Crystal & Symmetry & Case & Method & Remark & Result & lab value \\
\hline
rhombohedral Hg2Cd5Te7 & R3m, #160 & - & hybrid DFT (HSE06) & - & theoretical energy gap 0.8 eV & - \\
tetragonal Al4Ru5Ti & P4/mmm, #123 & - & DFT (r2SCAN) & - & average DOS within approximately ±0.2 eV of the Fermi level 0.713 states/eV per atom & - \\
orthorhombic SnTi3 & - & at 4 GPa & DFT-LDA & - & average DOS within approximately ±0.2 eV of the Fermi level 0.884 states/eV per atom & - \\
triclinic W2Sc2BC2 & P1, #1 & +1.6% biaxial strain in the (001) plane & SevenNet-l3i5 (machine-learned potential) & - & energy difference ΔE with respect to the unstrained lattice 6.695 meV per atom; average in-plane normal stress (+ tensile, − compressive) 4.839 GPa & - \\
LaFe4Al8 & I4/mmm & -2.25% biaxial strain in the (001) plane & r2SCAN+rVV10 & - & average DOS within approximately ±0.4 eV of the Fermi level 0.505 states/eV per atom; spin polarization ratio near the Fermi energy -41.85 %; maximum atom-resolved spin moment 1.938 μ_B & - \\
cubic RuScBa2O6 & Fm-3m, #225 & - & DFT (r2SCAN) & not the ground state & maximum atom-resolved spin moment 1.998 μ_B & ordered moment = 2.04 μB (for Ru, 3 K, neutron powder diffraction) \\
orthorhombic GaV3C & Cmcm, #63 & at 1.5 GPa & rSCAN & - & average DOS within approximately ±0.2 eV of the Fermi level 0.569 states/eV per atom & - \\
trigonal MoTaCN & P3m1, #156 & P3m1 order with 19% unlike pairs & PET-MAD-S 1.6 (machine-learned potential) & - & Hill shear modulus 170.1 GPa; E_Hill 425.9 GPa; C11 470.6 GPa; C12 148.8 GPa; C13 198.1 GPa; C33 564.5 GPa & - \\